{"compound": "BeZn₂O₃", "space_group": "Cmc2₁", "method": "HSE06+D3", "volume [Å3/atom]": 9.7}
{"compound": "Cs5SnBi2P", "space_group": "Pnma", "method": "HSE06", "calculated smallest direct gap [eV]": 0.88, "calculated Eg^SOC [eV]": 0.70}
{"compound": "PaNTe", "space_group": "P4/nmm", "method": "r2SCAN+D4", "calculated bandgap energy [eV]": 0.32}
{"compound": "PtNaH₃", "space_group": "Cmcm", "method": "r2SCAN", "volume [Å3/atom]": 10.3}
{"compound": "CuCoO2", "space_group": "P63/mmc", "method": "r2SCAN", "volume [Å3/atom]": 9.8, "measured": "CuCoO2 (R-3m): volume 10.05 Å³/atom (diffraction)"}
{"compound": "WSiC2", "space_group": "P63mc", "method": "r2SCAN", "volume [Å3/atom]": 10.3}
{"compound": "MnZnSe₂", "space_group": "P4̄m2", "method": "HSE06", "calculated bandgap energy [eV]": 2.74}
{"compound": "FeTaAs", "space_group": "F4̄3m", "method": "r2SCAN", "modulus of rigidity [GPa]": 110, "elastic modulus [GPa]": 281}
{"compound": "TaOBr2", "space_group": "C2/m", "method": "HSE06", "calculated bandgap energy [eV]": 1.79}
{"compound": "zirconium tritelluride", "space_group": "P2₁/m", "method": "r2SCAN+D4", "bulk modulus K [GPa]": 30}
{"compound": "ScYTe₃Se", "space_group": "P1̄", "method": "HSE06", "calculated smallest direct gap [eV]": 1.10}
{"compound": "Fe₁₅V₄Ti₄Si₉", "space_group": "F4̄3m", "system": "double counting: fixed, bands: r2scan, kelvin: 600", "method": "r2SCAN+DMFT at 600 K with a fixed double counting", "relative change in resistivity for a tenfold reduction in the assumed scattering rate [%]": 35, "paramagnetic DMFT electronic thermal conductivity at 600 K [W/(m K)]": 4.7}
{"compound": "IrSc₂Ba₃O₉", "space_group": "P3̄m1", "method": "r2SCAN", "remark": "without LO-TO splitting", "maximum zone-center phonon frequency (no LO-TO splitting) [cm⁻¹]": 772}
{"compound": "Be₂PoTe", "space_group": "P4̄m2", "method": "r2SCAN+rVV10", "magnetic moment [μ_B/atom]": 0.00}
{"compound": "Li6Os8Rh7", "space_group": "P-3m1", "method": "r2SCAN", "remark": "the magnetic order is undecided", "maximum local magnetic moment [μB]": 0.38, "net magnetization [T]": 0.01, "magnitude of the spin polarisation of the Fermi-level density of states [%]": 3, "energy of the lowest non-ferromagnetic order relative to the ferromagnetic state [meV per magnetic atom]": -3}
{"compound": "Na4CuO3", "space_group": "Immm", "method": "r2SCAN+U", "calculated smallest direct gap [eV]": 1.24}
{"compound": "AlSi3C3N", "space_group": "Pmn21", "method": "HSE06", "E_form [eV atom⁻¹]": -0.46}
{"compound": "10H-carborundum", "space_group": "P3m1", "method": "r2SCANh", "remark": "without LO-TO splitting", "maximum zone-center phonon frequency (no LO-TO splitting) [cm⁻¹]": 980, "measured": "SiC (3-layer polytype, F-43m): highest zone-centre phonon 795 cm⁻¹ (Raman)"}
{"compound": "CuAgB₂Se₄", "space_group": "P222₁", "method": "r2SCAN", "maximum directional lattice thermal conductivity at 300 K from the Boltzmann transport equation with r2SCAN [W/(m K)]": 1.46}
{"compound": "ScAuSi", "space_group": "F-43m", "system": "(331) surface", "method": "r2SCAN", "remark": "may be polar", "surface energy γ [J m-2]": 1.03}
{"compound": "Cs2Cd3Te4", "space_group": "Ibam", "system": "temperature: 300", "method": "Boltzmann equation in the hybrid HSE06", "average κL at 300 K (HSE06, BTE) [W/(m K)]": 0.35, "LTC in the most thermally resistive direction at 300 K from the phonon Boltzmann equation at the HSE06 level [W/(m K)]": 0.23, "κL anisotropy (max/min) at 300 K from the HSE06 phonon BTE": 1.76, "average fractional linewidth Γ/ω at T = 300 K from the HSE06 phonon BTE [%]": 4.75, "relative coherence contribution to the lattice thermal conductivity at 300 K (BTE, HSE06) [%]": 27.30}
{"compound": "Zn₂CdGe₃As₂P₄", "space_group": "I4̄2d", "system": "wavelength: 670, thickness: 2000, diameter: 20, bias: 3, gap: HSE06, bands: hse06", "method": "AMSET (on HSE06's bands)", "electron mobility in the photodiode [cm² V⁻¹ s⁻¹]": 3186.9, "μh (photodiode) [cm² V⁻¹ s⁻¹]": 490.4}
{"compound": "Mn₂MgCaO₄", "space_group": "R3̄m", "method": "derived from displacements and Berry phases for the dielectric response (r2SCAN)", "mean polar phonon frequency [cm⁻¹]": 226}
{"compound": "chalcopyrite copper indium ditelluride", "method": "r2SCAN+rVV10", "bulk modulus K [GPa]": 52, "measured": "bulk modulus 36 GPa (chalcopyrite)"}
{"compound": "Mn₂CoKO₆", "space_group": "C2/m", "method": "r2SCAN+U", "bulk modulus K [GPa]": 119}
{"compound": "Sc4Zr3O12", "space_group": "P-1", "method": "r2SCAN", "E_form [eV atom⁻¹]": -3.79}
{"compound": "TlSbTe2", "space_group": "R-3m", "system": "(10-14) surface", "method": "r2SCAN+rVV10", "surface energy γ [J m-2]": 0.32}
{"compound": "FeMoSi", "space_group": "F4̄3m", "method": "r2SCAN+rVV10", "magnetic moment [μ_B/atom]": 0.00}
{"compound": "(021)-oriented Pt₈Y₈O₂₇ surface", "space_group": "Pmm2", "method": "r2SCAN", "remark": "may be polar", "surface energy γ [J m-2]": 1.63}
{"compound": "Cu3TaTe4", "space_group": "P-43m", "system": "temperature: 600, bands: hse06, carriers: electrons, doping: 19", "method": "phonons at Γ and the response to a field (r2SCAN)", "ε_static as supplied to AMSET": 8.8, "effective polar phonon energy [meV]": 17}
{"compound": "Nb₄C₃O₂", "space_group": "Cm", "method": "r2SCAN", "superconducting gap variation over the Fermi surface (r2SCAN) [%]": 57, "ξ0 (clean limit, r2SCAN) [nm]": 70, "clean-limit London penetration depth (r2SCAN) [nm]": 62, "r2SCAN-calculated λ × mean-squared phonon energy [meV²]": 1071, "logarithmic average phonon frequency ω_log in r2SCAN [meV]": 29.2}
{"compound": "LiCuO2", "space_group": "C2/m", "system": "temperature: 300", "method": "Boltzmann equation in PET-MAD, on a structure that the potential relaxed and DFT didn't", "Tr(κL)/3 at 300 K (BTE, ML interatomic potential) [W/(m K)]": 13.55, "highest principal lattice thermal conductivity at 300 K from the Peierls–Boltzmann equation with a machine-learned force field [W/(m K)]": 30.41, "κL along the lowest-κ direction at 300 K (MLIP, BTE) [W/(m K)]": 4.14, "anisotropy factor κ_lat(max)/κ_lat(min) at T = 300 K from the BTE with MLIP force constants": 7.35, "Tr(κL)/3 of the isotope-pure crystal at 300 K from the phonon Boltzmann equation with an ML interatomic potential [W/(m K)]": 13.68, "average fractional linewidth Γ/ω at T = 300 K from the phonon BTE with an ML potential [%]": 4.09}